Simulation summary

SnTiO3 [Amm2] | MACE-MPA-0 (machine-learned potential) (remark: without LO-TO splitting) | highest Γ-point phonon frequency 616 cm^-1 [expt.: SnTiO3 (R-3): highest zone-centre phonon 706 cm⁻¹ (powder, 300 K, Raman)]
ordered Zr0.5Ti0.5SSe [P3m1], -1.5% biaxial strain parallel to (0001) | PBE+D3(BJ) (remark: without LO-TO splitting) | highest Γ-point phonon frequency 354 cm^-1
HfMoS5 [Pm] | PET-OMAD-S (machine-learned potential) (remark: without LO-TO splitting) | highest Γ-point phonon frequency 408 cm^-1
RuSi2 [Fm-3m] | PET-MAD-S 1.6 (machine-learned potential) (remark: without LO-TO splitting) | highest Γ-point phonon frequency 254 cm^-1
ordered Si0.5Ge0.5 [P3m1], uniaxially strained by -1.5% along [1-100] | PET-OMAD-S (machine-learned potential) (remark: without LO-TO splitting) | highest Γ-point phonon frequency 461 cm^-1 [expt.: Si0.5Ge0.5 (diamond-type random alloy, Fd-3m): highest zone-centre phonon 490 cm⁻¹ (film, 300 K, Raman scattering)]
wurtzite BN, biaxially strained by +2% in the (10-10) plane, cell otherwise fixed | PET-OMat-S (machine-learned potential) (remark: without LO-TO splitting) | highest Γ-point phonon frequency 1082 cm^-1 [expt.: unstrained BN (hexagonal, AA' stacking, P63/mmc): highest zone-centre phonon 1367 cm⁻¹ (infrared spectroscopy)]
LaYTi2O6 [P4/mmm] | MACE-MPA-0 (machine-learned potential) (remark: without LO-TO splitting) | highest Γ-point phonon frequency 638 cm^-1
AuAlS2 [C2/m] | MACE-MPA-0 (machine-learned potential) (remark: without LO-TO splitting) | highest Γ-point phonon frequency 374 cm^-1
La5ScO9 [P3m1] | MACE-MPA-0+D3(BJ) (machine-learned potential) (remark: without LO-TO splitting) | highest Γ-point phonon frequency 590 cm^-1
Lu2O3 [Ia-3] | PET-MAD-S 1.6 (machine-learned potential) (remark: without LO-TO splitting) | highest Γ-point phonon frequency 594 cm^-1 [expt.: highest zone-centre phonon 612 cm⁻¹ (Raman)]
TiReSi [P-62m], +3% uniaxial deformation along [0001], cell otherwise fixed | DFT-r2SCAN (remark: without LO-TO splitting) | highest Γ-point phonon frequency 465 cm^-1
ordered K0.25Li1.75O [P-43m] | MACE-MPA-0 (machine-learned potential) (remark: without LO-TO splitting) | highest Γ-point phonon frequency 583 cm^-1